Computed values

At the HSEsol level, Ru2CoNi2Al3 intermetallic (space group No. 160) (uniaxial strain ∥ [1-100]: +3%, transverse dimensions constant) (remark: doubtful: the cells may be in different spin or electronic states, so their differences needn't come from the stated change) shows a net moment of 0.41 μB/atom.

According to SCAN+rVV10, TmMn2Ge2 (space group I4/mmm) has a net moment of 1.27 μB/atom.

When CoPd3 (alloy, Fm-3m) is measured, the saturation moment per atom is 0.85 μB (magnetic induction). According to WC, CoPd3 intermetallic (space group No. 65) has a net moment of 0.74 μB/atom.

At the DFT-r2SCAN level, MoMnFeZn intermetallic (space group No. 216) (remark: doubtful) shows a net moment of 1.27 μB/atom.

At the DFT-r2SCAN level, Sr2CrSbO6 (space group No. 12) (ferromagnetic alignment) shows a net moment of 0.30 μB/atom.

At the optPBE-vdW level, Mn2IrCo2PdAl2 (space group No. 47) shows a net moment of 1.12 μB/atom.

According to DFT-r2SCAN, uranium palladium antimonide (UPdSb2) (space group No. 129) (+2% (001) biaxial strain) has a net moment of 0.00 μB/atom.

At the DFT-PBEsol level, Co3Cu3Sn2 (space group Pmmm) (-1% uniaxial strain along [010]) shows a net moment of 0.11 μB/atom.

At the DFT-r2SCAN level, lithium zirconium cobalt silicide (LiZrCoSi) (space group No. 215) shows a net moment of 0.21 μB/atom.

According to SCAN+rVV10, CsK2RhO2 (space group I4/mmm) (+1% biaxial strain in the (001) plane) has a net moment of 0.33 μB/atom.

According to DFT (LDA), C12H12Cl4CuN2 (space group No. 2) (remark: doubtful: the run may have ended in a false, metastable or unconverged electronic or spin state) has a net moment of 0.00 μB/atom.

According to LAK, HgMnF6 (space group C2/m) has a net moment of 0.38 μB/atom.

Experiment gives VCo2Ga (L2_1 Heusler, Fm-3m) a saturation moment per atom of 0.48 μB. At the DFT-PBEsol level, VCo2Ga intermetallic (space group No. 123) (P4/mmm atomic arrangement with 67% mixed pairs) shows a net moment of 0.49 μB/atom.

According to DFT-r2SCAN, FeNi7 intermetallic (space group No. 187) has a net moment of 1.02 μB/atom.

At the DFT-r2SCAN level, FeNi4In5 intermetallic (space group No. 123) shows a net moment of 0.24 μB/atom.

According to DFT-PBEsol, MnCoNi2 intermetallic (space group No. 47) (+0.75% (001) biaxial strain) has a net moment of 0.00 μB/atom.